Computed values

| Crystal | Symmetry | Case | Theory | Remark | Calculated band gap [eV] | measured |
|---|---|---|---|---|---|---|
| Al₃PtLa₂ | #166 | under 2 GPa | DFT-HSE06 | - | 0.00 | - |
| ordered SrSe₀.₈Te₀.₂ | #71 | with the lattice vectors of Ba₅Se₄Te | DFT-PBEsol | - | 2.07 | - |
| InScMo2O8 | P-3m1 | - | DFT-PBEsol | - | 2.70 | - |
| Fe₂Mn | #63 | - | WC | - | 0.00 | - |
| InSbSeTe₂ | #12 | - | M05-2X | doubtful | 2.16 | - |
| CrRbF₆ | #148 | - | DFT-r2SCAN | doubtful | 0.54 | - |
| Ga4InAs5 | I-4m2 | - | DFT-r2SCAN | - | 0.64 | Ga0.8In0.2As (alloy, F-43m): band gap = 1.13 eV (film, 300 K, direct, epitaxial single crystal on (100) GaAs, n = 1e17 to 1e18 cm-3, electroreflectance) |
| Zn₂MgO₃ | #139 | - | DD-RSH-CAM | - | 4.73 | Zn2MgO3 (alloy, P63mc): band gap = 3.99 eV (film, optical transmission) |